Computed values

## Sn2Te in P63/mmc
DFT-PBEsol results
volume: 29.4 Å³/atom

## MgZn3Te4 in P3m1
PET-OMat-S (machine-learned potential) results
volume: 30.8 Å³/atom

## 1T-chromium ditelluride
DFT (LDA) results
volume: 23.1 Å³/atom

## TiGaN2 in R3m
DFT-HSE06 results
volume: 11.7 Å³/atom

## InTiZnGa in Pmmm
DFT-PBEsol results
volume: 16.4 Å³/atom

## Ca4SeTe3 in Cmmm
WC results
volume: 29.9 Å³/atom

## Ru2Al3 in I4/mmm, -1% strain applied along the [100] axis
r2SCAN-L results
volume: 13.5 Å³/atom

## α-cristobalite GeO2 in P41212, +3% biaxial strain in the (110) plane
r2SCAN+D3(BJ)-ATM results
volume: 14.9 Å³/atom
expt.: unstrained GeO2 (P42/mnm): volume = 9.23 Å³/atom (diffraction)

## Ti in Fddd
r2SCAN+SOC results
volume: 17.2 Å³/atom
expt.: Ti (P63/mmc): volume = 17.64 Å³/atom (diffraction)

## Ta2NbW3 in P4/mmm
PET-OMat-S (machine-learned potential) results
volume: 17.1 Å³/atom

## Pt6GaGe in I-42m
DFT-r2SCAN results
volume: 15.1 Å³/atom

## CoAl3 in P4/mmm
EAM (force field) results
volume: 15.2 Å³/atom